Crystal, Symmetry, Case, Functional, Remark, Result, experiment
Bi₃SbTe₆, R3m, "(0001) biaxial strain, ε = -0.8%", SevenNet-0+D3(BJ) (machine-learned potential), -, "energy relative to the unstrained cell 0.591 meV/atom; mean in-plane stress, positive in tension -0.370 GPa", -
NbAs, I4₁md, -, PET-OMat-S+D3(BJ) (machine-learned potential), -, lowest optical phonon at the zone centre (negative if imaginary) 150.3 cm⁻¹, -
GeSi2O6, C222, "-1.5% biaxial strain in the (001) plane, other dimensions held", GGA-PBE, -, mean electron mass 0.55 m_e, -
InGa₂Al₃As₆, Pm, -, GGA-PBEsol, -, volume 24 Å³/atom, -
GaAlN2, P3m1, -, GGA-PBE, -, calculated smallest direct gap 2.849 eV, -
SiC, P3m1, -, GFN1-xTB (tight binding), without LO-TO splitting, top optical phonon 830 cm-1, "SiC (3-layer polytype, F-43m): highest zone-centre phonon = 795 cm⁻¹ (Raman)"
GaAl₂Sb₃, I4̄m2, -, PET-MAD-S 1.6 (machine-learned potential), -, elastic constant C44 35.17 GPa; Poisson's ratio (Hill average) 0.274; Vickers hardness (empirical estimate) 4.037 GPa; longitudinal speed of sound in a polycrystal 4.318 km/s; transverse speed of sound in a polycrystal 2.408 km/s; elastic Debye temperature 258.8 K, -
Li₄RuIrO₆, C2, "(010) biaxial strain, ε = +2.4%", TPSS, -, largest spin moment on one atom 1.671 μB, -
Zr₂PbO₃, P6̄m2, -, MACE-MPA-0 (machine-learned potential), doubtful: it relaxed to a cell whose proportions differ from the given one's by over 8%; without LO-TO splitting, top optical phonon 437 cm-1, -
CuTlAl, Fmmm, -, GGA-PBE, -, volume 21 Å³/atom, -
ordered Si₀.₅Ge₀.₅, P6₃/mmc, -, PBE+D2, doubtful: it includes the strain energy of another functional's geometry, energy relative to the Cm structure 290.6 meV/atom, -
CeMg2Si2-type BaPd₂As₂, -, -, PET-OMat-S (machine-learned potential), doubtful: it relaxed to a cell whose proportions differ from the given one's by over 8%, lowest optical phonon at the zone centre (negative if imaginary) 77.05 cm⁻¹, -
Li8VO6, R-3, on the lattice of Li8HfO6, GGA-PBE, -, mean distance to the nearest neighbour 1.961 Å; mean distance from the V site to its 6 nearest neighbours 2.027 Å, -
zinc-blende ZnSe, F-43m, -1% biaxial strain in the (001) plane, GGA-PBE, -, lowest optical phonon at the zone centre (negative if imaginary) 198.1 cm⁻¹, -
MgZn5O6, Cm, -, SevenNet-0 (machine-learned potential), -, lowest optical phonon at the zone centre (negative if imaginary) 80.10 cm⁻¹, -
VTe₂, -, sheet, CHGNet 0.3.0 (machine-learned potential), -, lowest optical phonon at the zone centre (negative if imaginary) 64.33 cm⁻¹, -
GeSi5C6, P3m1, -, PET-OMAD-S+D3(BJ) (machine-learned potential), -, volume 10 Å³/atom, -
Au, -, -0.8% uniaxial strain parallel to [001], PET-OMat-S (machine-learned potential), -, "energy relative to the unstrained cell -0.023 meV/atom; uniaxial stress, positive in tension 0.037 GPa", -
rock-salt SnSe, -, -, rev-vdW-DF2, -, density 6.000 g/cm³; mean distance to the nearest neighbour 3.013 Å; lattice constant a 6.026 Å; shortest distance from Sn to another atom 3.013 Å, a = 6.02 Å (cF8); SnSe (Pnma): density = 6.179 g/cm³
MgPbSe2, P4mm, at 2 GPa, rVV10, -, volume 27 Å³/atom, -
NiAl₂, I4/mmm, -, GGA-PBEsol, -, density of states within about 0.2 eV of the Fermi level 0.271 states/eV per atom; mean Fermi velocity 7.685 10⁵ m/s, -
ordered Sn₀.₇₅Si₀.₂₅C, P4̄3m, "(001) biaxial strain, ε = -1.2%", GGA-PBE, -, volume 15 Å³/atom, -
ordered In₀.₅Ga₀.₅AlO₃, Cm, -, SevenNet-0 (machine-learned potential), -, energy of formation -2.4 eV/atom, -
La3FeAl2O9, P4/mmm, +1.5% uniaxial strain along [001], GGA-PBE, -, "density of states within about 0.4 eV of the Fermi level 0.186 states/eV per atom; energy relative to the unstrained cell 1.820 meV/atom; uniaxial stress, positive in tension 3.686 GPa", -